Computed values

Calculations on MgPbS2 (space group P4/mmm) with r2SCAN meta-GGA yield a mixing energy relative to PbS and MgS in the Fm3̄m structure of 196.3 meV/atom.

With DFT (PBEsol), we obtain for ZrPtGe (space group F-43m) (-2% uniaxial strain along [110]) (remark: without LO-TO splitting) a highest Γ-point phonon frequency of 219 cm^-1.

Calculations on TiTaC (space group P3m1) (on the lattice of TiWC) with DFT (PBE) yield a density of states within about 0.2 eV of the Fermi energy of 0.868 states/eV per atom and an average Fermi velocity of 2.933 10⁵ m/s.

With DFT (PBEsol), we obtain for TiNiSi (space group F-43m) (+1.2% uniaxial strain along [001]) (remark: without LO-TO splitting) a highest Γ-point phonon frequency of 346 cm^-1.

With DFT (PBE), we obtain for BeZnS₂ (space group P4̄m2) a mixing energy relative to ZnS and BeS in the F4̄3m structure of 35.45 meV/atom.

With DFT (PBE), we obtain for B1 potassium hydride an isotropic shear modulus μ (Hill approximation) of 10.62 GPa, an isotropic Young's modulus in the Voigt–Reuss–Hill (VRH) scheme of 25.40 GPa, an elastic stiffness c11 of 28.69 GPa, an elastic stiffness c12 of 6.52 GPa and an elastic stiffness c44 of 10.32 GPa.

With r2SCAN meta-GGA, we obtain for TiMo₃ (space group P2/m) (on the lattice of WMo3) a density of states within about 0.2 eV of the Fermi energy of 0.838 states/eV per atom, an average Fermi velocity of 4.324 10⁵ m/s, an unscreened plasma energy averaged over polarisation directions of 6.327 eV and a product of resistivity and electron mean free path, averaged over directions of 7.475 10⁻¹⁶ Ω m².

With r2SCAN meta-GGA, we obtain for RhGa3 (space group Pm-3m) (remark: doubtful) an average Fermi velocity of 4.720 10⁵ m/s.

Calculations on D022 vanadium trialuminide (-0.8% uniaxial strain along [110]) with DFT (PBE) (remark: without LO-TO splitting) yield a highest Γ-point phonon frequency of 393 cm^-1.

Calculations on OsAl (space group Pm3̄m) with rSCAN yield a density of states within about 0.4 eV of the Fermi energy of 0.623 states/eV per atom.

Calculations on α-Zr₂N₂S (at 8 GPa) with DFT (PBEsol) (remark: without LO-TO splitting) yield a highest Γ-point phonon frequency of 626 cm^-1.

Calculations on PbTiO₃ (PTO) (space group P4mm) with DFT (PBEsol) yield an a of 3.872 Å, a lattice constant c of 4.179 Å, a ρ_calc of 8.034 g/cm3, an average nearest-neighbour interatomic distance of 1.998 Å, a minimum first-shell distance around Pb of 2.516 Å and a longest Pb–neighbour distance in the first coordination sphere of 2.777 Å. Experimentally, it has a = 3.899, c = 4.153 Å (tetragonal perovskite, 298 K) and a density of 7.9 g/cm³ (single crystal).

Calculations on TiNbCN (space group R3m) with DFT (PBEsol) yield a ρab (phonon-limited, 300 K) of 15.51 uOhm cm, a phonon contribution to the c-axis resistivity at room temperature of 24.51 uOhm cm, an electron-phonon coupling strength λ of 0.606 and an electron MFP at room temperature of 4.898 nm.

With DFT (PBEsol), we obtain for VNbC2 (space group P-6m2) a formation enthalpy of -0.34 eV atom⁻¹.

With WC, we obtain for TaRuCN (space group P3m1) an average volume per atom of 12.6 Å³ per atom.

Calculations on WMo (space group P4/nmm) with DFT-LDA yield a theoretical band gap Eg of 0.00 eV.

With DFT (PBEsol), we obtain for B2 MgAg (+1.5% biaxial strain in the (001) plane) (remark: doubtful: the k-mesh, or the interpolation on it, may be too coarse) a ρ(300 K) of 3.9 uOhm cm. In the lab, unstrained MgAg (Pm-3m) shows a resistivity of 4.873 μΩ cm.

Calculations on HfZrSi2O8 (space group I-4m2) with DFT (PBE) yield a theoretical band gap Eg of 4.63 eV.

Calculations on rock-salt barium telluride (space group Fm3̄m) (+2% biaxial strain in the (110) plane, other dimensions held) with DFT-LDA (remark: doubtful) yield an electron effective mass of 0.35 m_e.

With HSE06 hybrid DFT, we obtain for KMgAs (space group P4/nmm) a theoretical smallest valence-to-conduction band gap at the same k-point of 2.069 eV.

Calculations on MgO (space group Fm-3m) (+3.38% shear strain between [001] and [110]) with DFT (PBEsol) yield an average nearest-neighbour interatomic distance of 2.108 Å, a minimum first-shell distance around Mg of 2.108 Å and a longest Mg–neighbour distance in the first coordination sphere of 2.109 Å.

Calculations on CaCN₂ (calcium cyanamide) (space group R3̄m) (on the lattice of CdCN2) with PET-OMAD-S (machine-learned potential) yield a lowest Γ-point phonon frequency excluding acoustic modes (imaginary reported as negative) of 281.2 cm^-1.

Calculations on NaHF₂ (sodium hydrogen difluoride) (space group R3̄m) with r2SCAN+D3(BJ) (remark: doubtful: it includes the strain energy of another functional's geometry) yield a formation enthalpy of -2.40 eV atom⁻¹. In the lab, NaHF2 (R-3m) shows a formation enthalpy of -920.5 kJ/mol (298.15 K, evaluated thermochemical table).

Calculations on zinc-blende aluminum phosphide (space group F4̄3m) (+1% uniaxial strain along [001]) with GLLB-SC yield a theoretical smallest valence-to-conduction band gap at the same k-point of 4.675 eV. Experiment gives unstrained AlP (F-43m) a smallest direct gap of 3.56 eV (300 K).

With MACE-MPA-0 (machine-learned potential), we obtain for L1₁-ordered PtCu (at 1.5 GPa) an average volume per atom of 13.9 Å³ per atom.

With DFT (PBEsol), we obtain for MoGeSi (space group I4mm) a ρ_calc of 7.755 g/cm3, an average nearest-neighbour interatomic distance of 2.616 Å, an a of 3.244 Å, a lattice constant c of 8.006 Å and an average distance from the Mo site to its 10 nearest neighbors of 2.651 Å.

With DFT (PBE), we obtain for rock-salt cesium fluoride (space group Fm3̄m) (remark: without LO-TO splitting) a highest Γ-point phonon frequency of 99 cm^-1. Experimentally, CsF (Fm-3m) has a highest zone-centre phonon of 127 cm⁻¹ (film, far-infrared transmission).

Calculations on HfTi₂N₃ (space group I4/mmm) with PW91 yield an average volume per atom of 10.5 Å³ per atom.

With DFT-LDA, we obtain for CaF2 (space group Fm-3m) an average volume per atom of 12.6 Å³ per atom. As measured, CaF2 (Fm-3m) has a volume of 13.59 Å³/atom (diffraction).

With DFT-LDA, we obtain for Al₂AsSb (space group P4̄m2) (+1.5% biaxial strain in the (001) plane, other dimensions held) a theoretical band gap Eg of 0.59 eV.

Calculations on GaSb (gallium antimonide) (-1% uniaxial strain along [001]) with DFT (PBEsol) yield a Debye temperature derived from elastic moduli of 255.3 K. When unstrained GaSb (F-43m) is measured, the Debye temperature is 265 K (bulk value).

Calculations on CaSn (space group Cmcm) with DFT (PBEsol) (remark: without LO-TO splitting) yield a highest Γ-point phonon frequency of 183 cm^-1.